Calculated properties

compound	space group	case	method	result	measured
orthorhombic Cu8SiS6	-	-	DFT-HSE06	calculated smallest direct band-gap energy E_g,dir 1.89 eV; density 5.10 g/cm³; formation energy ΔE_cp relative to the most competing phases 5 meV per atom	density 5.2 g/cm³ (theoretical density from X-ray cell); Cu8SiS6 (phase matching PDF 00-039-1198, Pmn21): band gap 1.84 eV (film, photoluminescence)
KPbP (potassium lead phosphide)	No. 186	-	DFT-HSE06	calculated bandgap energy 0.9 eV	-
Ta5NbC6	C2/m	dilute Mg solute	DFT-r2SCAN	solution energy of Mg on the Nb site -0.26 eV; solution energy of Mg on the Nb site at saturation -0.26 eV; relaxation volume of Mg on the Nb site -0.6 Å^3	-
LiPd7 intermetallic	No. 225	(111) facet	RPA, on RPBE's structures	E_ads(H) from the RPA -0.63 eV	-